Simulation summary

With GGA-PBE, we obtain for PrScGe (space group I4/mmm) an E_form of -0.71 eV per atom.
Calculations on CuCoMn2Se4 (space group I-4) with r²SCAN yield a largest site-resolved magnetic moment of 4.13 μ_B, a spontaneous magnetization of 0.39 T, a magnitude of the spin polarization at the Fermi level of 100 % and a magnetic energy difference ΔE = E_other − EFM (lowest-energy other order) of -80 meV per magnetic atom.
Calculations on RhPd7 (space group Fm-3m) with GGA-PBE yield a crystallographic density Dx of 11.61 g cm⁻³, an energy relative to the most stable decomposition products of 36 meV atom⁻¹, a crystal binding energy relative to isolated atoms of 3.93 eV per atom and a Fermi-level density of states of 2.17 per eV per atom.
With r²SCAN, we obtain for Hf3Ta2Ir3C (space group P63/mcm) an E_form of -0.85 eV per atom.
With GGA-PBE, we obtain for EuCrReB6 (space group Imm2) a crystallographic density Dx of 8.57 g cm⁻³, an energy relative to the most stable decomposition products of 33 meV atom⁻¹, a crystal binding energy relative to isolated atoms of 6.16 eV per atom and a Fermi-level density of states of 0.43 per eV per atom.
Calculations on SrPdBi (space group Pnma) with GGA-PBE yield an E_form of -0.75 eV per atom.
With GGA-PBE, we obtain for Ir2VAl (space group Fm-3m) a magnetic moment per atom of 0.49 μB per atom.
With r2SCAN+rVV10, we obtain for LiSrSb (space group P63/mmc) an atomic volume of 27.8 A^3/atom. Measurements on LiSrSb (Pnma) find a volume of 27.29 Å³/atom (diffraction).
Calculations on SrHf(BO3)2 (space group P-31c) with r²SCAN yield an E_form of -3.20 eV per atom.
Calculations on SrFe3O4 (space group Pm-3n) with r2SCAN+U yield a spin polarisation of the current along its most favourable direction of 0.0 %, a maximum altermagnetic spin splitting of 0.00 eV and a mean altermagnetic spin-splitting energy ⟨ΔE⟩ of 0.000 eV.
Calculations on LiVI3 (space group R3c) with r2SCAN+rVV10 yield a spin polarisation of the current along its most favourable direction of 0.0 %, a maximum altermagnetic spin splitting of 0.00 eV, a mean altermagnetic spin-splitting energy ⟨ΔE⟩ of 0.000 eV and an energy by which the lowest altermagnetic ordering is favored over its best non-AM competitor of -11.4 meV per magnetic atom.
Calculations on cesium copper trichloride (space group R-3) with r2SCAN+rVV10 yield an E_form of -1.35 eV per atom.